Al2In4SbPAs4 [No. 8] / DFT-PBEsol / lowest Γ-point phonon frequency excluding acoustic modes (imaginary reported as negative) 45.05 cm⁻¹
uranium diantimonide [No. 62] / DFT-r2SCAN / average volume per atom 28.0 Å³ per atom; vs experiment: USb2 (P4/nmm): volume 26.59 Å³/atom (diffraction)
Ca2MgTl4Al2 [No. 2], P-1-type order, 67% pairs of dissimilar atoms / PET-OMAD-S (machine-learned potential) / vt (polycrystal) 1.477 km/s / θD from elastic constants 169.4 K
ZrTi2PdSi4 [No. 6], (010) biaxial strain, ε = +2.4% / DFT-r2SCAN / largest Ti–ligand distance in the first coordination shell 3.053 angstrom / (010) out-of-plane strain -1.986 %
MnAu2Ag6 [No. 2], -2% uniaxial deformation along [100] / DFT-PBEsol / largest Au–ligand distance in the first coordination shell 2.981 angstrom / average transverse strain 0.884 %
InGa4P2As3 [Imm2], -4.5% biaxial strain in the (001) plane / GFN1-xTB (tight binding) / total energy per atom referenced to zero strain 30.08 meV atom⁻¹ / average in-plane stress (σxx + σyy)/2 (tensile > 0) -4.809 GPa
Gd3O [P6322] / SevenNet-l3i5 (machine-learned potential) / C44 13.69 GPa / isotropic Poisson ratio (VRH) 0.404 / longitudinal sound speed in the polycrystalline material 3.466 km/s / vt (polycrystal) 1.389 km/s / θD from elastic constants 166.2 K
Li2BeSnSe4 [No. 82], at 1 GPa / DFT-HSE06 / volume strain εV -2.392 %
Pb6MoW3O18 [No. 146], with the lattice vectors of Ba6MoW3O18 / DFT-PBEsol / harmonic mean of the directional hole effective masses 0.998 mₑ
BaSrCuP2 [No. 36], (001) biaxial strain, ε = +2% / DFT-HSE06 / electronic DOS in a window of about ±0.2 eV centered on the Fermi energy 0.382 states/eV per atom
ZrNiZnSi2 [I-4m2] / r2SCAN+rVV10 / average volume per atom 14.2 Å³ per atom
TiCoIrAg [No. 93] / PET-OMat-S (machine-learned potential) / formation energy from the elements -0.13 eV per atom
Na4UO5 [No. 87], +0.75% uniaxial deformation along [001] / DFT-r2SCAN / average transverse strain -0.287 %
NiGeO3 [R-3], R-3 order with 62% unlike pairs / DFT-HSE06 (remark: not the ground state) / computed band gap Eg 1.66 eV
orthorhombic perovskite strontium molybdate(IV) [No. 74], under +2.25% shear between [100] and [001] / DFT-PBEsol (remark: doubtful) / electronic DOS in a window of about ±0.2 eV centered on the Fermi energy 0.395 states/eV per atom
Cs2ScI5 [No. 123] / MS0 (remark: doubtful) / harmonic mean of the directional hole effective masses 1.002 mₑ
Ti2ZrSe2Te4 [P3m1], -1.6% biaxial strain in the (0001) plane / DFT (LDA) / computed band gap Eg 0.00 eV
Ba2BiAsO6 [No. 148], with the lattice vectors of Ba2BiSbO6 / LDA (VWN) / computed lowest direct band-gap energy E_dir 1.783 eV
Mg2PtAl [No. 194] / DFT-PBEsol / bulk modulus B 96 GPa
Fe2PtPdNi4 [No. 123] / HISS / magnetic moment per atom 1.32 μB per atom
CuMnO2 [No. 2], (001) biaxial strain, ε = +1% / SevenNet-0 (machine-learned potential) / total energy per atom referenced to zero strain 1.047 meV atom⁻¹ / average in-plane stress (σxx + σyy)/2 (tensile > 0) 1.353 GPa
SrCd4Ge3 [No. 123] / MACE-MPA-0 (machine-learned potential) / formation energy from the elements -0.17 eV per atom
C2H3P5O2 [No. 19] / DFT (LDA) / formation energy from the elements -0.23 eV per atom
PbLaAgSe3 [No. 11] / DFT-r2SCAN / absorption edge at α = 10 μm⁻¹ 2.420 eV / reflectivity at 589 nm 33.28 % / 589 nm refractive index 3.714 / imaginary refractive index (589 nm) 0.211 / 193 nm refractive index 1.439 / imaginary refractive index (193 nm) 1.737
HfWO4 [No. 119] / SevenNet-0 (machine-learned potential) (remark: doubtful: it relaxed to a cell whose proportions differ from the given one's by over 8%) / average volume per atom 14.1 Å³ per atom
Y2C3N6 [C2/m], -1% uniaxial strain along [010] / DFT-HSE06 / computed lowest direct band-gap energy E_dir 3.812 eV / total energy per atom referenced to zero strain 0.498 meV atom⁻¹ / tension-positive uniaxial stress -1.102 GPa
RuPtP [No. 216], (110) biaxial strain, ε = +0.5% / DFT-r2SCAN / average volume per atom 14.5 Å³ per atom
MgBe3Se4 [No. 215], (001) biaxial strain, ε = +1.5% / DFT-PBEsol / average volume per atom 19.4 Å³ per atom
aluminum arsenate [No. 20], (001) biaxial strain, ε = -2% / DFT-r2SCAN / harmonic mean of the directional hole effective masses 2.596 mₑ / total energy per atom referenced to zero strain 2.307 meV atom⁻¹ / average in-plane stress (σxx + σyy)/2 (tensile > 0) -0.904 GPa
SnGeSTe [No. 6] / DFT-HSE06 / conduction-band effective mass 0.29 mₑ
Zr2Al3Ni [No. 166] / DFT-HSE06 / electronic DOS in a window of about ±0.2 eV centered on the Fermi energy 0.626 states/eV per atom
W3N [No. 182], at 12 GPa / DFT-PBEsol / computed band gap Eg 0.00 eV